Computed values

## TlSiH2Br [P21/m]
r2SCAN+rVV10 results
energy of formation: -0.32 eV per atom

## Tl3AsTe3 [R3m]
r2SCAN+rVV10 results
energy of formation: -0.22 eV per atom

## Li2SrCu2As2 [R-3m]
DFT-PBEsol results
energy of formation: -0.66 eV per atom

## NaCaSb [P63/mmc]
DFT (r2SCAN) results
energy of formation: -0.95 eV per atom

## GeAsSe [C2/m]
r2SCAN+D4 results
energy of formation: -0.17 eV per atom

## lithium scandium oxide [Fd-3m]
DFT (r2SCAN) results
energy of formation: -3.20 eV per atom

## Te2S [C2]
DFT (r2SCAN) results
energy of formation: 0.03 eV per atom

## PrPd2Bi [Fm-3m]
DFT-PBEsol results
energy of formation: -0.69 eV per atom

## In2HSe3Cl [Cm]
r2SCAN+rVV10 results
energy of formation: -0.60 eV per atom

## NiBi2 [C2/m]
DFT (r2SCAN) results
energy of formation: 0.02 eV per atom

## Hg3MoO2F4 [C2], spin-restricted
r2SCAN+rVV10 results
energy of formation: -1.79 eV per atom

## KIr2Si2 [I4/mmm]
DFT (r2SCAN) results
energy of formation: -0.56 eV per atom

## K2Si4O9 [C2]
DFT (r2SCAN) results
energy of formation: -2.84 eV per atom
measured: K2Si4O9 (phase not stated): formation enthalpy -4315.8 kJ/mol (298 K)

## CsPt4Ge3 [P4/mmm]
r2SCAN+rVV10 results
energy of formation: -0.44 eV per atom

## cubic Laves phase Au2Pb
DFT (r2SCAN) results
energy of formation: -0.06 eV per atom
measured: formation enthalpy -1.2 kJ/mol (MgCu2 type (C15), 298 K)

## AlB2-type CaGa2
DFT (r2SCAN) results
energy of formation: -0.58 eV per atom
measured: CaGa2 (P63/mmc): formation enthalpy -116 kJ/mol (give or take 0.05, at 298 K, by liquid-gallium solution calorimetry)

## HfMoB [Cmcm]
DFT (r2SCAN) results
energy of formation: -0.56 eV per atom

## LaYIr2P2 [Imm2]
DFT (r2SCAN) results
energy of formation: -1.31 eV per atom

## RaBaSn2O6 [P-6m2]
DFT (r2SCAN) results
energy of formation: -2.40 eV per atom

## Sc2TeS2 [Immm]
DFT (r2SCAN) results
energy of formation: -1.93 eV per atom

## CaGaAlO4 [P1]
hybrid DFT (HSE06) results
energy of formation: -2.71 eV per atom

## LiCu5Br6 [P3m1]
optB86b-vdW results
energy of formation: -0.44 eV per atom

## Rb4BaSb2 [R-3m]
r2SCAN+rVV10 results
energy of formation: -0.63 eV per atom

## PrZr3F15 [R3m]
DFT (r2SCAN) results
energy of formation: -4.11 eV per atom